Simulation summary

Within MS2, B1 PbS (remark: without LO-TO splitting) is found to have a highest Γ-point phonon frequency of 73 1/cm. Experiment gives it a highest zone-centre phonon of 65.04 cm⁻¹ (300 K, zone-centre TO phonon).
Within DFT-PBE, In2GaAl3N6 (indium gallium aluminum nitride) in P3m1 is found to have an E_form of -0.6 eV atom⁻¹.
Within DFT-PBE, Ta in Im-3m is found to have a bulk modulus B0 of 198 GPa. When it is measured, the bulk modulus is 200 GPa.
Ba2TiPbO6 (barium titanium lead oxide) in Fm-3m was studied in PBEsol+U, where its mean atomic volume equals 14 Å³ per atom.
Within DFT (LDA), NbPF in P-6m2 is found to have a mean atomic volume of 15 Å³ per atom.
Within DFT (LDA), CdHgSe2 (cadmium mercury selenide) in P-4m2 is found to have a unit cell dimension a of 4.278 Å, a lattice parameter c of 6.030 Å, a calculated density of 7.086 g/cm³, an average nearest-neighbor distance of 2.612 Å, a d_min(Cd–first shell) of 2.606 Å and a longest center-to-vertex distance in the Cd coordination polyhedron of 2.606 Å.
Within DFT (LDA), the Nb-Ru-Ag compound Nb2Ru3Ag in R-3m is found to have an E_form of 0.3 eV atom⁻¹.
Within PET-OMAD-S (machine-learned potential), TaW2Mo2C5 in P3m1 (+1.5% shear strain between [0001] and [1-100]) is found to have an elastic strain energy of 1.544 meV atom⁻¹ and a shearing stress of 3.141 GPa.